Simulation summary

Task: estimate the r2SCAN meta-GGA result for ReFe<sub>2</sub>Ni in P4/mmm (at p = 2.5 GPa).
Answer: density of states within about 0.2 eV of the Fermi level 1.188 states/eV per atom, mean Fermi velocity 2.774 10⁵ m/s, spin polarisation near the Fermi level 39.96 % and largest spin moment on one atom 2.209 μB

Task: estimate the HSE06 hybrid DFT result for Mg<sub>2</sub>Zn<sub>3</sub>CdSe<sub>4</sub>Te<sub>2</sub> in Cm.
Answer: highest zone-centre vibration of the computed cell 317.4 cm⁻¹ and energy of mixing from MgZn2Se2Te and MgCd2Se2Te in the P3m1 structure 2.302 meV/atom

Task: estimate the DFT (PBEsol) result for CdMg3S3Se in Pmm2.
Answer: static dielectric constant 7

Task: estimate the HSE06+D3(BJ) result for CuSiSO<sub>2</sub> in Pmc2<sub>1</sub> (at p = 1 GPa) (remark: doubtful).
Answer: net magnetic moment 0.2 μB per atom

Q: What does DFT-LDA give for K2PbSnP2 in P3m1?
A: The lowest optical phonon at the zone centre (negative if imaginary) is 38.27 cm⁻¹.

Task: estimate the MACE-MPA-0 (machine-learned potential) result for SrCu3Ga in I4mm.
Answer: volume 19 Å³ per atom

Q: What does PET-MAD-S 1.6 (machine-learned potential) give for LaPdPb2Si in I4mm (on the lattice of LaPdGe2Si) (remark: without LO-TO splitting)?
A: The highest zone-center phonon frequency is 493 cm⁻¹.

Q: What does DFT (PBEsol) give for Lu<sub>2</sub>Se<sub>3</sub> in R-3c?
A: The formation energy is -1.8 eV per atom.

Q: What does HSE06+BSE give for SO<sub>2</sub> in Ama2?
A: The binding energy of the lowest direct exciton is 2.138 eV, the energy of the lowest bright exciton is 4.143 eV and the refractive index at 589 nm with excitons is 1.943.
Experiment gives SO2 (Aea2) a refractive index of 1.48 (film, at 670 nm, 85 K, two-angle laser interferometry).

Q: What does DFT (PBEsol) give for BaSrSeTe in R3m (remark: without LO-TO splitting)?
A: The highest zone-center phonon frequency is 141 cm⁻¹.

Q: What does HSEsol give for B2 NiAl in Pm-3m (shear strain of +2.25% between the [001] and [110] directions)?
A: The density of states within about 0.2 eV of the Fermi level is 0.294 states/eV per atom, the mean Fermi velocity is 9.734 10⁵ m/s, the energy relative to the unstrained cell is 2.300 meV/atom and the shear stress is 2.866 GPa.

Task: estimate the DFT-LDA result for TaRh<sub>2</sub> in Cmcm (under biaxial strain of -3.6% in the (010) plane, other dimensions fixed).
Answer: density of states within about 0.2 eV of the Fermi level 0.623 states/eV per atom, energy relative to the unstrained cell 86.00 meV/atom and mean in-plane stress, positive in tension -28.89 GPa

Q: What does PET-OMAD-S (machine-learned potential) give for Ni3Sn-type Ti<sub>3</sub>In?
A: The volume is 17 Å³ per atom.

Task: estimate the r2SCAN meta-GGA result for BaPdInSn in R3m.
Answer: resistivity times mean free path, ρλ (in the basal plane) 17.50 10⁻¹⁶ Ω m² and resistivity times mean free path, ρλ (along c) 24.62 10⁻¹⁶ Ω m²

Q: What does vdW-DF3-opt1 give for MgZnRb<sub>2</sub>F<sub>6</sub> in Fm-3m?
A: The formation energy is -3.1 eV per atom.

Task: estimate the r2SCAN meta-GGA result for Ti<sub>2</sub>S in P6<sub>3</sub>/mmc (remark: doubtful).
Answer: resistivity from phonons at 300 K (in the basal plane) 93.47 μΩ cm, resistivity from phonons at 300 K (along c) 103.0 μΩ cm, electron-phonon coupling constant λ 0.323 and electrons' mean free path at 300 K 3.512 nm
Experiment gives Ti2S (Pnnm) a resistivity of 300 μΩ cm (293 K).

Task: estimate the r2SCAN meta-GGA result for Ti3Mo2Si2C7 in R3m (-2.25% biaxial strain in the (0001) plane).
Answer: volume 12 Å³ per atom

Q: What does HSE06 hybrid DFT give for In4Al2AsPSb4 in C2 (at 1 GPa)?
A: The lattice constant a is 6.185 Å, the lattice constant b is 18.58 Å, the lattice constant c is 6.186 Å, the density is 5.168 g/cm³, the mean distance to the nearest neighbour is 2.623 Å and the shortest distance from In to its first shell of neighbours is 2.598 Å.

Q: What does HSE06+D3(BJ) give for F in I4/m (at 1 GPa) (remark: without LO-TO splitting)?
A: The highest zone-center phonon frequency is 1102 cm⁻¹.

Q: What does PET-OMAD-S (machine-learned potential) give for Hf<sub>4</sub>C<sub>2</sub>SiSn in P-6m2 (remark: without LO-TO splitting)?
A: The highest zone-center phonon frequency is 589 cm⁻¹.

Task: estimate the rVV10 result for Ge<sub>2</sub>As<sub>2</sub>Te<sub>5</sub> in P-3m1 (uniaxial strain ∥ [11-20]: -0.75%).
Answer: calculated band gap 0.3 eV

Task: estimate the DFT (PBEsol) result for LaYIrPd in F-43m (remark: without LO-TO splitting).
Answer: highest zone-center phonon frequency 153 cm⁻¹

Q: What does DFT (PBEsol) give for MgHgO<sub>2</sub> in R-3m (at p = 12 GPa)?
A: The volume is 12 Å³ per atom.

Q: What does DFT (PBEsol) give for BaSr<sub>2</sub>CaO<sub>4</sub> in Cmmm (under biaxial strain of -2.4% in the (001) plane, other dimensions fixed)?
A: The static dielectric constant is 21.

Task: estimate the DFT (PBEsol) result for FeCo4 in I4/m (remark: without LO-TO splitting).
Answer: highest zone-center phonon frequency 278 cm⁻¹

Q: What does MACE-MPA-0 (machine-learned potential) give for Cs<sub>2</sub>TeN<sub>2</sub> in R-3m?
A: The elastic constant C44 is 4.71 GPa, the Poisson's ratio (Hill average) is 0.373, the longitudinal speed of sound in a polycrystal is 2.456 km/s, the transverse speed of sound in a polycrystal is 1.106 km/s and the elastic Debye temperature is 114.1 K.

Q: What does TASK give for YInN2 in Pmn21?
A: The calculated smallest direct gap is 2.155 eV.

Q: What does evGW0@r²SCAN give for Li<sub>3</sub>Zr<sub>3</sub>Pd<sub>2</sub>PtGa<sub>3</sub> in Imm2?
A: The calculated band gap is 1.4 eV.

Task: estimate the DFT (PBEsol) result for SiGe in Iba2.
Answer: volume 19 Å³ per atom

Task: estimate the SCAN+rVV10 result for CsRbK<sub>2</sub>BeAs<sub>2</sub> in R3m.
Answer: calculated smallest direct gap 1.092 eV

Task: estimate the DFT (PBEsol) result for ZrSi2-type HfGe<sub>2</sub> (uniaxial strain ∥ [001]: -2%).
Answer: lowest optical phonon at the zone centre (negative if imaginary) 77.78 cm⁻¹

Task: estimate the DD-PBE0+SOC result for PbSbO<sub>2</sub>Br in P2<sub>1</sub>/m.
Answer: calculated band gap 3.6 eV
In experiments on PbSbO2Br (alloy, I4/mmm), the band gap is 2.67 eV (UV/Vis diffuse reflectance).